First-principles data

The (010) facet of Sr$_{2}$GeAsSb (No. 2) (14.0 Å slab) was studied in DFT-PBEsol, where its N(E) within ~0.2 eV of E$_{F}$ equals 0.144 states/eV per atom.

Within r2SCAN+SOC, the (11$\bar{2}$0) facet of SrIrCuZn (No. 160) (4.3 Å slab) is found to have a N(E) within ~0.2 eV of E$_{F}$ of 0.532 states/eV per atom.

Within DFT-PBEsol, chalcopyrite-type ZnSnSb$_{2}$ is found to have a unit cell dimension a of 6.277 angstrom, a c of 12.62 angstrom, a crystallographic density D$_{x}$ of 5.713 g cm⁻³, an avg. NN distance r$_{NN}$ of 2.676 angstrom and a mean nearest-neighbour (NN) distance of zinc for a coordination number of 4 of 2.625 angstrom. Experimentally, it has a = 6.284, c = 12.556 Å (295 K, powder XRD) and a density of 5.752 g/cm³ (chalcopyrite, X-ray).

The (001) facet of PdIn (No. 198) (5.2 Å slab) was studied in DFT (LDA) (remark: doubtful: it includes the strain energy of another functional's geometry), where its γ$_{surf}$ equals 1.25 J m⁻².